DFT results

Compound  Space group  Case  Method  Remark  Result  lab value
β-GaS  P63/mmc  -  HSE06  -  theoretical direct band gap 2.76 eV  smallest direct gap 2.8 eV (298 K, approximate one-photon absorption edge)
Sb16Se21S3  P-1  interstitial H  r2SCAN+rVV10, against HSE06's band edges  -  trap depth of the deepest defect level, relative to the nearest band edge 0.50 eV; EC − ED 0.50 eV; EA − EV 0.97 eV; ΔE_form(H_i, q = +1) at the VBM 0.33 eV  -
CoPt8  I4/mmm  -  r2SCAN  -  average volume per atom 14.9 A^3/atom  -
TeSe3O  P1  (001) surface  r2SCAN+rVV10  -  surface energy per unit area 0.24 J/m²  -
Ge2Te3  P1  -  r2SCAN  -  elastic shear modulus 6 GPa; Young modulus 14 GPa  -
NaZn2O(BO3)  P21/c  -  r2SCAN  -  net magnetization 0.00 μB per atom  -
(111)-oriented Ca6Sn2NF surface  Fm-3m  -  r2SCAN  -  ionization energy 3.38 eV  -
PbNi7Al16O32  Cm  -  r2SCAN+U  -  net magnetization 0.04 μB per atom  -
Cu2In2Te3S  C2  -  HSE06+D3  -  E_f -0.38 eV/atom  -
PbFCl-type strontium fluoride chloride  -  -  r2SCAN  -  K0 54 GPa  bulk modulus 53.7 GPa
NpRh2Cu  P4/mmm  -  r2SCAN  -  site magnetic moment (max.) 2.73 μB; saturation magnetization 0.00 T; Fermi-level spin polarization magnitude 0.00 %; FM stabilisation energy against the most favourable competing order -39 meV per magnetic atom  -
NiC6ON2H4Cl2  P2/c  -  HSE06  -  theoretical direct band gap 2.84 eV  -
CoTh2N3  Immm  -  r2SCAN  -  E_f -1.43 eV/atom  -
NiPt2Zn  P4/mmm  -  r2SCAN  -  density 15.66 g/cm^3; formation energy with respect to competing phases 18 meV atom⁻¹; cohesive energy Ec 4.74 eV/atom; density of states at the Fermi level 0.54 per eV per atom  -
Pb3Bi2Te2Se4  R-3m  -  HSE06  -  theoretical direct band gap 0.74 eV  -
Ba8Sr7Bi8In8RhO48  P1  -  B3LYP  -  net magnetization 0.00 μB per atom  -
(010)-oriented SrCaHf2O6 surface  Imm2  -  r2SCAN  -  surface energy per unit area 1.38 J/m²  -
(100)-oriented CaPt2AlSi surface  P4/nmm  -  r2SCAN  -  work function Φ 3.93 eV  -
(214)-oriented NbSe2Cl2 surface  P-1  -  r2SCAN+rVV10  -  surface energy per unit area 0.24 J/m²  -
CdGa4Sb4Se  R3m  -  r2SCAN+rVV10  -  vertical energy gap from the conduction band edge to the next band up 0.26 eV; smallest energy separation to the next band among states near the valence band maximum 0.00 eV; hole effective mass in the lightest direction 0.27 m_e; maximum eigenvalue of the hole effective-mass tensor 4.00 m_e; splitting between the spin-up and spin-down valence band maxima 0.00 eV; energy separation between the highest and second-highest valence bands at the VBM k-point 0.00 eV  -
YHf7Pd16Sn8  Fm-3m  -  r2SCAN  -  average volume per atom 17.8 A^3/atom  -
Sr4CaO5  R-3m  -  r2SCAN+rVV10  -  theoretical VBM–CBM gap 3.76 eV  -
ScMgNi  P-62m  -  r2SCAN  -  net magnetization 0.00 μB per atom  -
ZnOsO4  Cmmm  -  r2SCAN  -  density 8.22 g/cm^3; formation energy with respect to competing phases 14 meV atom⁻¹; cohesive energy Ec 4.74 eV/atom  -
RhSb  Pnma  -  r2SCAN  -  average volume per atom 18.6 A^3/atom  volume 18.23 Å³/atom (diffraction)
Ni5Zn  Cmmm  -  r2SCAN  -  E_f -0.07 eV/atom  -
(011)-oriented TaSn2 surface  Fddd  -  LDA  -  work function Φ 4.43 eV  -
ferroelectric orthorhombic zirconium oxide  -  -  HSE06  -  theoretical VBM–CBM gap 5.49 eV  ZrO2 (phase not stated): band gap 5.8 eV (indirect)
(201)-oriented Ni3Cu4Zn surface  P4/mmm  nonmagnetic calculation  r2SCAN  -  work function Φ 4.94 eV  -
Ca3TlN  Pm-3m  -  r2SCAN  -  average volume per atom 23.7 A^3/atom  -
(10-1)-oriented TiNb5C6 surface  C2/m  -  r2SCAN  -  surface energy per unit area 1.63 J/m²  -
MnPd7P2  I4/mmm  -  r2SCAN  the magnetic order is undecided  site magnetic moment (max.) 4.31 μB; saturation magnetization 0.36 T; Fermi-level spin polarization magnitude 16 %; FM stabilisation energy against the most favourable competing order 4 meV per magnetic atom  -